[r²SCANh] Lu2Ge3O9 in #198 (remark: without LO-TO splitting): highest zone-center phonon = 874 cm⁻¹
[r²SCAN] NaSrLaZn3O6 in P212121: shear modulus = 49 GPa, Young's modulus = 125 GPa
[r²SCAN] Hf3Nb7Cu4 in P4/mmm: volume = 17.0 Å³ per atom
[r²SCAN+U] Ni2SiO4 in Fd-3m: largest atomic moment = 1.70 μB, magnetisation = 0.00 T, lead of parallel spins over the best other order = -2 meV per magnetic atom; vs observed: Ni2SiO4 (Pnma): ordered moment 2.03 μB (for Ni, 2 K, neutron powder diffraction)